compound  space group  system  functional  remark  result  measured
NbP  #109  -  MACE-MPA-0 (machine-learned potential)  -  Voigt–Reuss–Hill shear modulus 109.0 GPa; polycrystalline Young's modulus (Hill) 277.0 GPa; elastic constant C11 365.0 GPa; elastic constant C12 145.9 GPa; elastic constant C13 127.8 GPa; elastic constant C33 295.5 GPa  C11 350 GPa (tetragonal non-centrosymmetric, single crystal, 77 K, ultrasound pulse-echo), C33 280 GPa (tetragonal, 1.8 K, ultrasound pulse-echo with density)
YIn₂GaO₆  #146  -  MACE-MPA-0 (machine-learned potential)  -  Voigt–Reuss–Hill shear modulus 58.06 GPa; polycrystalline Young's modulus (Hill) 153.8 GPa; elastic constant C11 256.9 GPa; elastic constant C12 135.2 GPa; elastic constant C13 90.35 GPa; elastic constant C33 195.0 GPa  -
In₂TeSe  #160  -  PET-MAD-S 1.6+D3(BJ) (machine-learned potential)  -  Voigt–Reuss–Hill shear modulus 14.37 GPa; polycrystalline Young's modulus (Hill) 36.57 GPa; elastic constant C11 61.85 GPa; elastic constant C12 19.97 GPa; elastic constant C13 12.55 GPa; elastic constant C33 37.20 GPa  -
Cd₂HgZnSe₄  #156  -  Stillinger-Weber (force field)  -  Voigt–Reuss–Hill shear modulus 26.72 GPa; polycrystalline Young's modulus (Hill) 69.22 GPa; elastic constant C11 99.62 GPa; elastic constant C12 40.45 GPa; elastic constant C13 34.35 GPa; elastic constant C33 91.32 GPa  -
HfNb₃Si₄  #6  -  PET-MAD-S 1.6 (machine-learned potential)  -  Voigt–Reuss–Hill shear modulus 109.2 GPa; polycrystalline Young's modulus (Hill) 272.8 GPa  -
VTa₃Si₄  #25  -  PET-OMAD-S (machine-learned potential)  -  Voigt–Reuss–Hill shear modulus 67.23 GPa; polycrystalline Young's modulus (Hill) 179.8 GPa  -
CdHgZnTe3  Imm2  -  Stillinger-Weber (force field)  -  Voigt–Reuss–Hill shear modulus 17.78 GPa; polycrystalline Young's modulus (Hill) 47.22 GPa  -
Sc₅InN₆  #10  -  MACE-MPA-0 (machine-learned potential)  -  Voigt–Reuss–Hill shear modulus 139.2 GPa; polycrystalline Young's modulus (Hill) 334.8 GPa; Poisson's ratio from the Hill-averaged bulk and shear moduli 0.203; polycrystalline longitudinal sound velocity 8.629 km/s; speed of sound (shear waves, polycrystal) 5.269 km/s; elastic Debye temperature θ_D 763.3 K  -
Fe₃MnPt₃Ni₅  #47  -  MACE-MPA-0 (machine-learned potential)  -  Voigt–Reuss–Hill shear modulus 92.20 GPa; polycrystalline Young's modulus (Hill) 240.5 GPa; Poisson's ratio from the Hill-averaged bulk and shear moduli 0.304; polycrystalline longitudinal sound velocity 5.239 km/s; speed of sound (shear waves, polycrystal) 2.780 km/s; elastic Debye temperature θ_D 395.7 K  -
InFe3O6  R3  -  SevenNet-l3i5 (machine-learned potential)  -  Voigt–Reuss–Hill shear modulus 68.59 GPa; polycrystalline Young's modulus (Hill) 181.9 GPa; elastic constant C11 285.8 GPa; elastic constant C12 146.3 GPa; elastic constant C13 119.6 GPa; elastic constant C33 240.3 GPa  -
SnSiC2  P3m1  on the lattice of PbSiC2  MACE-MPA-0 (machine-learned potential)  -  Voigt–Reuss–Hill shear modulus 76.82 GPa; polycrystalline Young's modulus (Hill) 185.0 GPa; elastic constant C11 216.5 GPa; elastic constant C12 62.45 GPa; elastic constant C13 33.13 GPa; elastic constant C33 248.3 GPa  -
Cd6S5Te  P3m1  -  GGA-PBEsol  doubtful  Voigt–Reuss–Hill shear modulus 13.11 GPa; polycrystalline Young's modulus (Hill) 36.51 GPa; elastic constant C11 73.84 GPa; elastic constant C12 55.62 GPa; elastic constant C13 40.48 GPa; elastic constant C33 90.82 GPa  -
TaTi₂W₄Al  #123  -  MACE-MPA-0 (machine-learned potential)  -  Voigt–Reuss–Hill shear modulus 44.77 GPa; polycrystalline Young's modulus (Hill) 124.3 GPa; elastic constant C11 271.0 GPa; elastic constant C12 118.3 GPa; elastic constant C13 169.2 GPa; elastic constant C33 213.6 GPa  -
TiN  -  constrained to the HfN lattice  SevenNet-0 (machine-learned potential)  -  Voigt–Reuss–Hill shear modulus 62.72 GPa; polycrystalline Young's modulus (Hill) 156.0 GPa; elastic constant C11 162.8 GPa; elastic constant C12 70.83 GPa; elastic constant C44 77.18 GPa; Poisson's ratio from the Hill-averaged bulk and shear moduli 0.244  unstrained TiN (Fm-3m): shear modulus 176.2 GPa, Young's modulus 440 GPa, Poisson's ratio 0.25; unstrained TiN (cubic, Fm-3m): C11 625 GPa, C12 171 GPa, C44 163 GPa
GaAl₂Sb₃  #156  -  GGA-PBEsol  -  Voigt–Reuss–Hill shear modulus 29.58 GPa; polycrystalline Young's modulus (Hill) 74.90 GPa; elastic constant C11 98.05 GPa; elastic constant C12 33.85 GPa; elastic constant C13 28.19 GPa  -
Ga₄TeSe₂S  #160  -  PET-MAD-S 1.6+D3(BJ) (machine-learned potential)  -  Voigt–Reuss–Hill shear modulus 20.09 GPa; polycrystalline Young's modulus (Hill) 49.91 GPa; elastic constant C11 94.62 GPa; elastic constant C12 24.44 GPa; elastic constant C13 10.97 GPa; elastic constant C33 39.20 GPa  -